Formula, Symmetry, Case, Theory, Mean atomic volume [Å³ per atom], measured
SnPSe, "Pnna, #52", -, rev-vdW-DF2, 27, -
27H-SiC, "P3m1, #156", +1% biaxial strain in the (0001) plane, DFT-HSE06, 10, unstrained SiC (R3m): volume = 10.35 Å³/atom (diffraction)
YB6, "Pm-3m, #221", -2% biaxial strain in the (110) plane, PET-OMat-S (machine-learned potential), 10, -
C2H6Se6, "P2_1/c, #14", at 6 GPa, rVV10, 14, -
Zr2Ru3PdSi2Ge, "Amm2, #38", -, DFT-PBEsol, 15, -
B2AsBi, "R3m, #160", -, DFT-r2SCAN, 17, -
Mg3La4Ge, "P4/mmm, #123", +1% biaxial strain in the (110) plane, DFT-PBEsol, 29, -
Zr2TaNbGe2, "Immm, #71", +1.2% biaxial strain in the (001) plane, DFT-PBEsol, 18, -
SrCu2GeO4, "P3_221, #154", -, MS0, 13, -
Rb2MgMnF6, Fm-3m, spins alternating (001) planes, DFT-PBEsol, 14, -
AuAg4CuSn4, "Pm, #6", +1% biaxial strain in the (001) plane, MACE-MPA-0 (machine-learned potential), 22, -
ordered Sc0.2Al0.8N, "Immm, #71", -1.2% biaxial strain in the (001) plane, LAK, 9, -
Nb2SiSTe, "P3m1, #156", -, rev-vdW-DF2, 21, -
MgAgAlSe3, "Cm, #8", -, DFT-PBEsol, 25, -
Na2H2Te, "C2/c, #15", -, AM05, 20, -
TaCr7, I4/mmm, at 6 GPa, DFT (LDA), 11, -
TaNb2N3, "Immm, #71", at 1.5 GPa, SevenNet-l3i5 (machine-learned potential), 11, -
TeSe3O, P1, -, PET-OMAD-S (machine-learned potential), 24, -
Sn2GeTe3, "C2/c, #15", -, DFT-PBEsol, 29, -
FeBi2PbO6, "R3, #146", R3 order with 29% unlike pairs, PET-OMat-S (machine-learned potential), 15, -
W3ZrS6Te2, "Imm2, #44", -, rVV10, 22, -
Fe2Co4AlGa, "P4/nmm, #129", -, DFT-r2SCAN, 11, -
Ba3Al2GeSi, "C2/m, #12", -, PET-OMat-S (machine-learned potential), 32, -
VW3Se6Te2, P-6m2, -, r²SCAN+D3(BJ), 22, -